DFT results

Crystal & Symmetry & System & measured & Theory & Calculated band gap [eV] \\
\hline
CoO$_{2}$Pd delafossite(11-20) & - & slab thickness = 7.2 Å & bulk CoO2Pd (R-3m): band gap 0 eV (a metal, no gap) & LDA & 0.00 \\
α-beryllium oxide(10-10) & - & slab thickness = 9.3 Å & bulk BeO (P63mc): band gap 10.6 eV & HSE06@PBE & 7.31 \\
BaCdFP(100) & P4/nmm, No. 129 & slab thickness = 10.9 Å & - & GGA-PBE & 1.03 \\
Hf2PS2Cl & Pm & - & - & GLLB-SC & 0.81 \\
Ti3CN2 & Immm & (001) surface, 13.5 Å film & - & GGA-PBE & 0.00 \\
Ti & Fm-3m & (110) surface, 18.6 Å film & bulk Ti (P63/mmc): band gap 0 eV (a metal, no gap) & GGA-PBE & 0.00 \\
Al$_{2}$As$_{3}$Ga & - & slab cut parallel to the (010) plane, slab thickness ca. 12 Å, Miller indices {110} in the underlying cubic lattice, Sb substitution at the outermost As positions & - & HSE06@PBE & 1.16 \\
rock-salt silver chloride(001) & - & slab thickness = 16.3 Å & bulk AgCl (Fm-3m): band gap 3.0 eV & r²SCAN & 1.52 \\
MgTe (magnesium telluride) & - & slab cut parallel to the (001) plane, ca. 12 Å thick, outermost tellurium exchanged for sulfur & - & HSE06@PBE & 1.80 \\
low cristobalite (silica) & - & (100)-oriented surface, slab thickness = 5.0 Å & bulk SiO2 (quartz, P3121): band gap 9.0 eV (approximate) & PBE0@PBE & 8.50 \\
CoFe$_{3}$NiPt & Amm2, No. 38 & - & - & GGA-PBEsol & 0.00 \\
rutile tin dioxide(100) & - & slab thickness = 9.5 Å & bulk SnO2 (P42/mnm): band gap 3.6 eV (bulk) & GGA-PBEsol & 1.56 \\